Simulation summary

inverse spinel magnesium ferrite in Imma by RPBE (remark: without LO-TO splitting) -> highest Γ-point phonon frequency 590 cm^-1
thenardite-type silver sulphate by r²SCAN0 -> lattice parameter along the a axis 5.741 angstrom, lattice constant b 10.523 angstrom, c lattice constant 12.588 angstrom [lab value: a = 5.796, b = 10.224, c = 12.667 Å (diffraction, on the paper's own axes)]
Na₂CdSnS₄ (sodium cadmium tin sulfide) in C2, using the r2SCAN-rVV10 relaxed structure by G0W0@r²SCAN -> calculated direct band gap 3.60 eV
Ba₂B₁₀O₁₇ in P1̄, based on the r2SCAN crystal structure by HSE06 with spin-orbit coupling -> calculated direct band gap 7.72 eV
wurtzite GaN in P63mc by B3LYP -> calculated direct band gap 3.39 eV [lab value: band gap = 3.4 eV (2H)]
quartz-type germania by RPBE -> lattice parameter along the a axis 5.191 angstrom, c lattice constant 5.839 angstrom [lab value: a = 4.972, c = 5.684 Å (trigonal, C8 type)]
potassium tetraborate (K₂B₄O₇) in P1̄ by BEEF-vdW -> ΔEf -2.4 eV atom⁻¹ [lab value: K2B4O7 (phase not stated): formation enthalpy = -796.9 kcal/mol (polycrystal, 298 K, solution calorimetry)]
L12 FeNi₃ in Pm3̄m by rVV10 -> stiffness matrix element C33 274 GPa, stiffness matrix element C44 128 GPa, stiffness matrix element C66 128 GPa [lab value: C44 = 124 GPa (298 K)]
rhenium heptoxide (Re₂O₇) in P2₁2₁2₁ by BEEF-vdW -> ΔEf -1.6 eV atom⁻¹ [lab value: formation enthalpy = -1240.1 kJ/mol, or -1.4281 eV/atom (298 K)]
W10O29 in P2/m by vdW-DF3-opt2 -> average volume per atom 14 Å3/atom [lab value: volume = 13.67 Å³/atom (diffraction)]
ruthenium(IV) oxide (RuO₂) in P4₂/mnm by optB86b-vdW -> net magnetization 0.0 μB/atom
CsBiGeS₄ in P2₁/c by hybrid DFT (HSE06) -> ΔEf -0.7 eV atom⁻¹
CDP (CsH₂PO₄) in P2₁/m by vdW-DF-cx -> calculated direct band gap 5.59 eV
Li2SiO3 in Cmc21 by B3LYP -> calculated direct band gap 7.79 eV
zinc-blende InP in F-43m by PET-OMAD, Reuss's bound at 300 K, on a structure that the potential relaxed and DFT didn't -> bulk modulus 64 GPa [lab value: bulk modulus = 71 GPa (from measured elastic constants)]
chalcopyrite copper gallium telluride by DFT-PBEsol -> G_iso 26.8 GPa, polycrystalline elastic modulus E 69.4 GPa, orientation-averaged Poisson's ratio 0.295, stiffness matrix element C11 79.5 GPa, stiffness matrix element C12 45.1 GPa, stiffness matrix element C13 44.6 GPa [lab value: Young's modulus = 60.4 GPa (chalcopyrite, ultrasound)]